First-principles data

monoclinic B4TaW3 (Cm, no. 8) by MACE-MPA-0 (machine-learned potential) -> incompressibility 378 GPa [measured: Ta0.25W0.75B (alloy, Cmcm): bulk modulus = 340 GPa (radial X-ray diffraction in a diamond-anvil cell)]
triclinic Ag4In4SeTe7 (P1, no. 1) by HSE12s -> theoretical Eg 0.7 eV
tetragonal O6Ta2V (P4_2/mnm, no. 136), Sn_V defect, 1 in 4 by DFT-PBEsol (remark: not the ground state) -> substitution energy 2.8 eV
orthorhombic CdHg4SeTe4 (Imm2, no. 44) by PET-OMAD-S+D3(BJ) (machine-learned potential) -> cell volume per atom 32 A^3/atom
rhombohedral Al3GaPSb3 (R3m, no. 160) by DFT-PBEsol -> Debye temperature derived from elastic moduli 294.9 K
tetragonal HfMo4Ta5 (P4/mmm, no. 123) by HISS -> N(E) within ~0.2 eV of EF 0.749 states/eV per atom
Sc2GaAlN4 (P2/m), Zn substituting for Al, 1 in 4 by DFT-r2SCAN -> lattice parameter along the a axis 5.239 Å, unit-cell parameter b 3.093 Å, c-axis length 5.359 Å, mean dopant–neighbour distance over the 6 closest atoms 2.201 Å, change in average atomic volume 1.062 %
monoclinic Hf2S2Se4Ti (C2/m, no. 12) by HSE06+D3 -> mean interlayer spacing ⟨d⟩ 6.181 Å
monoclinic Nb2Ta2Ti(100) (C2/m, no. 12), 20.0 Å film by SG4 -> work function φ 3.8 eV
tetragonal Fe2Ga3In3Sc8 (I4/mmm, no. 139) by DFT-r2SCAN -> N(E) within ~0.4 eV of EF 0.474 states/eV per atom
tetragonal AgBiF4 (I4_1md, no. 109) by DFT-r2SCAN -> cell volume per atom 18 A^3/atom
rhombohedral Pd3PtSr2 (R-3m, no. 166), Zn_Pt defect, 1 in 4 by DFT-HSE06 -> N(E) within ~0.4 eV of EF 0.325 states/eV per atom